{"formula": "AgSnSb", "sg": "#156", "case": "biaxial ε_∥ = +1%, (0001) plane", "xc": "LAK", "volume [Å³ per atom]": 29.1}
{"formula": "BaSr2SnO", "sg": "#123", "xc": "LAK", "volume [Å³ per atom]": 30.2}
{"formula": "SnSeTe", "sg": "#24", "xc": "r2SCAN meta-GGA", "volume [Å³ per atom]": 36.7}
{"formula": "WMo2Ru2", "sg": "#107", "xc": "PET-OMat-S (machine-learned potential)", "volume [Å³ per atom]": 15.4}
{"formula": "CdZnTe2", "sg": "#115", "case": "ε_[110] = +3%, uniaxial", "xc": "r2SCAN meta-GGA", "volume [Å³ per atom]": 32.0}
{"formula": "Mo6AlSi", "sg": "#123", "xc": "DFT (PBEsol)", "volume [Å³ per atom]": 14.9}
{"formula": "Ba2CuNi3P8", "sg": "P-4m2", "xc": "r2SCAN meta-GGA", "volume [Å³ per atom]": 17.8}
{"formula": "IrCoNi2Si8", "sg": "#166", "case": "at p = 6 GPa", "xc": "PET-OMat-S (machine-learned potential)", "volume [Å³ per atom]": 13.3}
{"formula": "HfZrO4", "sg": "#88", "xc": "MACE-MPA-0 (machine-learned potential)", "volume [Å³ per atom]": 11.5}
{"formula": "PbCdSe2", "sg": "#186", "case": "ε_[11-20] = -4.5%, uniaxial", "xc": "PET-OMAD-S (machine-learned potential)", "volume [Å³ per atom]": 29.0}
{"formula": "Ga3In4As4Sb3", "sg": "#160", "xc": "DFT (PBEsol)", "volume [Å³ per atom]": 28.4}
{"formula": "Ta2Ru4CuNi", "sg": "#123", "xc": "r2SCAN meta-GGA", "volume [Å³ per atom]": 13.9}
{"formula": "C9H7N3OTe", "sg": "P-1", "xc": "HSE06+D3", "volume [Å³ per atom]": 11.3}
{"formula": "Cd4MgS4Te", "sg": "#44", "xc": "r2SCAN meta-GGA", "volume [Å³ per atom]": 26.6}
{"formula": "YAu4Hg2", "sg": "#139", "xc": "MS2", "volume [Å³ per atom]": 19.9}
{"formula": "Ti2Ag3", "sg": "Cmcm", "xc": "DFT (PBEsol)", "volume [Å³ per atom]": 16.4}
{"formula": "AgAlSe2", "sg": "#115", "case": "biaxial ε_∥ = +1.5%, (001) plane", "measured": "unstrained AgAlSe2 (I-42d): volume = 23.83 Å³/atom (diffraction)", "xc": "DFT (PBEsol)", "volume [Å³ per atom]": 24.3}
{"formula": "Nb2MoWPt2Al10", "sg": "#42", "case": "at p = 2.5 GPa", "xc": "DFT (PBEsol)", "volume [Å³ per atom]": 14.9}
{"formula": "Sr3Al3Si2SbO14", "sg": "#150", "case": "biaxial ε_∥ = -1.5%, (0001) plane", "xc": "DFT (PBEsol)", "volume [Å³ per atom]": 12.5}
{"formula": "La2Y3PdPt", "sg": "#2", "case": "biaxial ε_∥ = +1.5%, (001) plane", "xc": "r2SCAN meta-GGA", "volume [Å³ per atom]": 28.9}
{"formula": "In5PSb4", "sg": "#160", "xc": "AM05", "volume [Å³ per atom]": 33.0}
{"formula": "Zr3NbTi2Ge4", "sg": "Amm2", "case": "+1.6% biaxial strain in the (100) plane", "xc": "PET-MAD-S 1.6 (machine-learned potential)", "volume [Å³ per atom]": 18.2}
{"formula": "ScHfAu4Si2", "sg": "#38", "case": "biaxial ε_∥ = -2.4%, (001) plane", "xc": "r2SCAN meta-GGA", "volume [Å³ per atom]": 17.0}
{"formula": "Zr2SiC", "sg": "#194", "xc": "HSE06 hybrid DFT", "volume [Å³ per atom]": 16.0}